Q: What does DFT-r2SCAN give for rock-salt LaSe (Fm-3m)?
A: The lattice constant a is 6.103 angstrom, the density ρ is 6.367 g cm⁻³, the ⟨d<sub>NN</sub>⟩ is 3.051 angstrom and the minimum nearest-neighbour distance is 3.051 angstrom.
In experiments on it, a = 6.06 Å (rock-salt).

Task: estimate the PET-OMAD-S (machine-learned potential) result for the (100) surface of SnSiO4 (P-421m) (6.7 Å film).
Answer: E<sub>surf</sub> 1.07 J/m^2

Q: What does DFT-r2SCAN give for a 2D sheet of Al2 Se1 Te1 (remark: doubtful)?
A: The ionization potential is 5.59 eV.

Q: What does PET-MAD-S 1.6 (machine-learned potential) give for orthorhombic WP<sub>2</sub> (010) (slab thickness = 16.8 Å)?
A: The E<sub>surf</sub> is 1.38 J/m^2.

Q: What does DFT-HSE06 give for orthorhombic CsPbBr<sub>3</sub> (010) (slab thickness = 9.1 Å)?
A: The ionization potential is 6.53 eV.
As measured, CsPbBr3 (orthorhombic perovskite, Pnma) has an ionisation energy of 5.61 eV (film, UPS).

Task: estimate the DFT (LDA) result for a Se atom occupying a P lattice site in rhombohedral Cd1 P1 Sb1 Sn1 (R3m) (substituted fraction x = 1/7) (remark: doubtful: it includes the strain energy of another functional's geometry).
Answer: energy of substitution -0.87 eV

Task: estimate the DFT-PBE result for a Mg atom occupying an Al lattice site in hexagonal Al1 In1 O3 (P6<sub>3</sub>/mmc) (substituted fraction x = 1/6).
Answer: net spin magnetisation per cell 0.998 μB and maximum spin magnetic moment on a single atom 0.124 μB

Q: What does PET-OMat-S+D3(BJ) (machine-learned potential) give for SbSeI (Pnma)?
A: The average volume per atom is 30.7 Å³/atom.
Measurements on SbSeI (Pnma) find a volume of 31.15 Å³/atom (diffraction).

Q: What does PBE+D3(BJ) give for a neutral Pt vacancy (site 4 of 5) in Pt5S4Se6 (P1) (30-atom cell)?
A: The density of states within about 0.4 eV of the Fermi energy is 0.329 states/eV per atom.

Q: What does SCAN give for orthorhombic Al2 Bi1 Ni12 Sb1 (Fmm2)?
A: The density of states within about 0.4 eV of the Fermi energy is 0.772 states/eV per atom.

Q: What does DFT-r2SCAN give for monoclinic Mo1 Si6 W2 (110) (C2/m) (slab thickness = 8.5 Å)?
A: The theoretical E<sub>gap</sub> is 0.00 eV.

Q: What does DFT-PBE give for a K atom occupying a Sr lattice site in trigonal Ce1 O3 Sr1 (P3m1) (substituted fraction x = 1/6)?
A: The lattice constant a is 3.889 angstrom, the c-axis lattice parameter is 6.157 angstrom, the ⟨d⟩ from the doped site to its 7 NNs is 2.825 angstrom and the lattice volume change on a per-atom basis is 2.891 %.